Computed values

Crystal  Space group  System  Theory  Atomic volume [Å^3/atom]  measured
Ga4 Mg1 O7  C2/c, #15  at 1.5 gigapascals  GFN1-xTB (tight binding)  12.9  -
Ba1 Mo2 O8 Sr1  Pm, #6  +1.6% biaxial strain parallel to (100)  N12  16.5  -
Al3 Ga1 In1 N5  Imm2, #44  -  PET-OMAD-S (machine-learned potential)  11.6  -
Cu2Co2PtNi  P4/mmm  +0.5% biaxial strain in the (001) plane  PBEsol  11.6  -
Bi1 Sb2 Sc1 Se2 Te4  Pm, #6  +1.5% biaxial strain parallel to (010)  vdW-DF-C09  30.5  -
Pt1 S1 Te3 Ti1  P3m1, #156  -  r²SCAN+D3(BJ)  24.9  -
Bi1 F5 Sn1  C2/c, #15  -  r2SCAN  20.0  -
orthorhombic perovskite YInO3  -  +1.6% biaxial strain parallel to (010)  r2SCAN  13.1  unstrained YInO3 (P63cm): volume = 13.86 Å³/atom (diffraction)
HfAg5  P4/mmm  +1% biaxial strain in the (001) plane  HSEsol  17.7  -
Bi2Te3-type In2Te3  -  +2.4% strain applied along the [0001] axis  LDA  29.7  unstrained In2Te3 (F-43m): volume = 35.18 Å³/atom (diffraction)
AlB2-type YB2  -  -  PBEsol  11.8  volume = 12.12 Å³/atom (diffraction)
Ag1 Ba1 Pd1 Zn1  R3m, #160  -  WC  24.0  -
TaNi2Si2  I4/mmm  -  LDA  12.4  -
Al2 Ni1 Ru1  I-4m2, #119  -  HSEsol  12.5  -
LiNbRhTl  F-43m  -  r2SCAN  16.1  -
Al1 In6 N6 Sb1  R3m, #160  -  r2SCAN  17.1  -
F6 Li2 Ti1  Fm-3m, #225  -  r2SCAN  12.1  F6 Li2 Ti1 (P42/mnm): volume = 10.64 Å³/atom (diffraction)
β-GaSe  P63/mmc, #194  -  HSE06+D3  25.0  volume = 24.13 Å³/atom (diffraction)
CaOF  C2/m  -  r²SCAN+D3(BJ)  12.9  -
Al3 Ni6 Ta2 Ti1  Immm, #71  -  HSE06  12.9  -
SrYPt2Zn  F222  -  PBEsol  22.3  -
Ca2ThTe2S2  Cmmm  -  r2SCAN  31.4  -
Mg1 Pd2 Zn3  P6/mmm, #191  -  mBEEF  15.8  -
Ge4 N3 P5  R3, #146  -  r2SCAN  14.0  -
Pt1 Rh4  I4/m, #87  -  r²SCAN+rVV10  13.9  -
In5SnSb3Te  P1  -  GAM  39.6  -
Cs1 F6 Na1 Zr1  P312, #149  -  BEEF-vdW  22.0  -
CsSnFBr2  P21/m  at 6 GPa  r²SCAN+SOC  25.8  -
N1 O1 Sb1  P-4, #81  -  r2SCAN  19.2  -
Rh5 Ti1  Cmmm, #65  -  r2SCAN  13.9  -
Al3 Nb2 Pt1  Cmmm, #65  -  r2SCAN  15.9  -
Mo2 Si4 V1 Zr1  Pmm2, #25  -  r2SCAN  15.0  -